PtFe2 (space group Fm-3m, #225)
functional: DFT (LDA)
volume per atom: 15.3 Å³/atom

CdBe5S4Te2 (space group P3m1)
functional: DFT-PBEsol
enthalpy of formation: -0.66 eV/atom

BaWO4 (space group I41/amd, #141)
functional: DFT-r2SCAN
enthalpy of formation: -2.83 eV/atom
experiment: BaWO4 (I41/a): formation enthalpy -1703 kJ/mol, or -2.942 eV/atom (298 K)

CoFe2Cu2 (space group P2/m, #10)
functional: AM05
remark: doubtful: it includes the strain energy of another functional's geometry
enthalpy of mixing ΔH_mix from the R-3m end members CoCu4 and CoFe4: 79.8 meV per atom

ScTiZr6Cu4 (space group I4mm, #107), under biaxial strain of -1.2% in the (001) plane
functional: SevenNet-l3i5 (machine-learned potential)
energy difference ΔE with respect to the unstrained lattice: 1.302 meV per atom
mean in-plane stress σ∥ (positive = tensile): -0.929 GPa

β-Ga2Se3 (space group Cc, #9), (010) in-plane biaxial strain of +4.5%, no out-of-plane cell relaxation
functional: DFT-r2SCAN
lowest Γ-point phonon frequency excluding acoustic modes (imaginary reported as negative): 53.24 cm^-1
average ε∞: 6.735
n_avg (long-wavelength limit, mean over directions): 2.595
experiment: unstrained Ga2Se3 (F-43m): refractive index 2.7 (Wemple-DiDomenico fit to the index from reflectance below the gap); unstrained Ga2Se3 (phase not stated): electronic permittivity 8.9

Ti6PtGa (space group Pm-3, #200)
functional: rSCAN
enthalpy of formation: -0.52 eV/atom

Al2B2P3As (space group P3m1, #156), under +4.5% shear between [0001] and [11-20]
functional: HISS
theoretical minimum vertical band gap: 1.426 eV
energy difference ΔE with respect to the unstrained lattice: 5.539 meV per atom
stress in shear: 2.426 GPa